DFT results

DFT (PBEsol) predicts that Cd3Mn2SeTe4 in I-4m2 (remark: not the ground state) has a formation enthalpy of -0.23 eV per atom. DFT-LDA gives Zr2InN in R3m a near-Fermi-level density of states (DOS, window half-width ≈ 0.2 eV) of 0.454 states/eV per atom and a mean Fermi speed of 3.721 10⁵ m/s. TPSS predicts that Ag$_2$AuCuSb$_2$ in P$\bar{4}$m2, #115 (remark: doubtful: it includes the strain energy of another functional's geometry) has an energy relative to the composition-weighted average of AgCuSb and AgAuSb in their P4/nmm forms of 7.608 meV per atom. Experiment gives Cu3N (cubic anti-ReO3, Pm-3m) a highest zone-centre phonon of 629.1 cm⁻¹ (film, FTIR reflectivity and transmissivity). MACE-MPA-0 (machine-learned potential) gives anti-ReO3 Cu$_3$N (remark: without LO-TO splitting) a maximum zone-center phonon frequency (no LO-TO splitting) of 588 cm⁻¹. DFT (PBEsol) predicts that CaKO$_4$PbRb in P2/m, #10 (remark: doubtful) has a static k value of 15.6. PBEsol on HSE06 bands+SOC predicts that Al$_2$BGaP$_4$ in Pmm2, #25 (at a pressure of 3 GPa) has a direction-averaged hole drift mobility at 300 K of 327.6 cm²/(V s). PET-OMat-S (machine-learned potential) predicts that TiV3C4 in Pmm2 has a formation enthalpy of 0.01 eV per atom. r2SCAN+SOC predicts that MoNbZrP3 in R3, #146 has a formation enthalpy of -1.04 eV per atom.